DFT results

AuCdCsS₂ (Cmme, No. 67) | AM05 | cell length a: 6.691 angstrom | cell length b: 14.022 angstrom | cell parameter along the c axis: 6.121 angstrom; vs experiment: a = 6.583, b = 14.055, c = 6.037 Å (diffraction, on the paper's own axes)
Fe₇C₃ (Pnma, No. 62) | HSEsol | cell length a: 4.249 angstrom | cell length b: 7.071 angstrom | cell parameter along the c axis: 12.306 angstrom; vs experiment: a = 4.537, b = 6.892, c = 11.913 Å (diffraction, on the paper's own axes)
iridarsenite (IrAs₂) | r²SCAN | cell length a: 6.091 angstrom | cell parameter along the c axis: 6.190 angstrom | β: 112.92 °; vs experiment: a = 6.055, b = 6.072, c = 6.159 Å (powder, on the paper's own axes)
CdI2-type GeI2 (P-3m1) | HSE06 | cell length a: 4.275 angstrom | cell parameter along the c axis: 7.538 angstrom; vs experiment: a = 4.245 Å (CdI2 type)
FeBr₂ (P3̄m1, No. 164) | rVV10 | cell length a: 3.749 angstrom | cell parameter along the c axis: 6.149 angstrom; vs experiment: a = 3.74, c = 6.17 Å (CdI2 type)
PbCrO4 (P21/c) | PBEsol | cell length a: 6.752 angstrom | cell length b: 7.417 angstrom | cell parameter along the c axis: 8.676 angstrom | β: 126.86 °; vs experiment: b = 7.434 Å (290 K, time-of-flight neutron powder diffraction, on the paper's own axes)
CoCO3 (R-3c) | PBE+U | cell length a: 4.722 angstrom | cell parameter along the c axis: 15.143 angstrom; vs experiment: a = 4.658, c = 14.958 Å (calcite type (cobalticalcite), 299 K, X-ray diffraction)
rock-salt LuN | AM05 | cell length a: 4.711 angstrom; vs experiment: a = 4.76 Å (powder)
type-I clathrate K₄Si₂₃ | B3LYP | cell length a: 10.389 angstrom; vs experiment: a = 10.3 Å (diffraction)
pyrite-type MnTe₂ | BLYP | cell length a: 7.078 angstrom; vs experiment: a = 6.954 Å (pyrite)
LaCuOS (P4/nmm) | r²SCAN0 | cell length a: 3.980 angstrom | cell parameter along the c axis: 8.549 angstrom; vs experiment: a = 4, c = 8.53 Å
hexagonal perovskite Ta₄Ba₅O₁₅ | PBE0 | cell length a: 5.791 angstrom | cell parameter along the c axis: 11.859 angstrom; vs experiment: a = 5.79, c = 11.802 Å (powder XRD)
NdB₄ (P4/mbm, No. 127) | optB88-vdW | cell length a: 7.238 angstrom | cell parameter along the c axis: 4.125 angstrom; vs experiment: a = 7.219, c = 4.102 Å (tetragonal)
YbP (Fm3̄m, No. 225) | PBEsol | cell length a: 5.516 angstrom; vs experiment: a = 5.551 Å (diffraction)
ZnNa₂Ge₂S₆ (Cc, No. 9) | PBEsol | cell length a: 7.278 angstrom | cell length b: 12.315 angstrom | cell parameter along the c axis: 11.446 angstrom | β: 100.72 °
YCsTe₃O₈ (R3̄, No. 148) | B3LYP | cell length a: 7.455 angstrom | cell parameter along the c axis: 29.798 angstrom; vs experiment: a = 7.377, c = 28.933 Å (298 K, diffraction)
RbBa2P5O15 (Pc) | HSEsol | cell length a: 8.648 angstrom | cell length b: 7.293 angstrom | cell parameter along the c axis: 13.853 angstrom | β: 128.49 °
monoclinic Cu₂GeS₃ (Cc, No. 9) | rev-vdW-DF2 | cell length a: 6.458 angstrom | cell length b: 11.263 angstrom | cell parameter along the c axis: 6.496 angstrom | β: 109.12 °; vs experiment: a = 5.3 Å (on the paper's own axes)
Ca₄GdO₁₀B₃ (Cm, No. 8) | rev-vdW-DF2 | cell length a: 8.080 angstrom | cell length b: 16.033 angstrom | cell parameter along the c axis: 3.547 angstrom | β: 101.17 °; vs experiment: a = 8.105, b = 16.032, c = 3.56 Å (295 K, powder XRD, on the paper's own axes)
hexagonal close-packed Lu | BEEF-vdW | cell length a: 3.516 angstrom | cell parameter along the c axis: 5.476 angstrom; vs experiment: a = 3.505, c = 5.553 Å (hexagonal)
WZnO₄ (P2/c, No. 13) | SCAN | cell length a: 4.661 angstrom | cell length b: 5.721 angstrom | cell parameter along the c axis: 4.891 angstrom | β: 90.47 °; vs experiment: a = 4.68, b = 5.712, c = 4.933 Å (wolframite, powder x-ray diffraction, on the paper's own axes)
spinel MnCr2S4 (Fd-3m) | revTPSS | cell length a: 10.028 angstrom; vs experiment: a = 10.07 Å (spinel)
SnZr₂C MAX phase (P6₃/mmc, No. 194) | HSE06+D3 | cell length a: 3.297 angstrom | cell parameter along the c axis: 14.530 angstrom; vs experiment: a = 3.358, c = 14.57 Å (211 MAX phase)
Al (Fm3̄m, No. 225) | revTPSS | cell length a: 4.006 angstrom; vs experiment: a = 4.05 Å (99.971% purity)